compound  symmetry  method  result  experiment
ErAu  Pm-3m  DFT-PBE  a 3.567 Å  a = 3.535 Å (CsCl type, 298 K)
orthorhombic MgTe2O5  Pbcn  BLYP  a 7.534 Å; unit cell dimension b 10.955 Å; c 6.150 Å  a = 7.239, b = 10.658, c = 5.988 Å (295 K, diffraction, on the paper's own axes)
tetragonal SrFe2As2  I4/mmm  revTPSS  a 3.891 Å; c 12.193 Å  a = 3.926, c = 12.375 Å (tetragonal ThCr2Si2 type, powder X-ray diffraction)
AgAlTe2  I-42d  rVV10  a 6.445 Å; c 12.248 Å  a = 6.309, c = 11.85 Å (chalcopyrite, 298 K)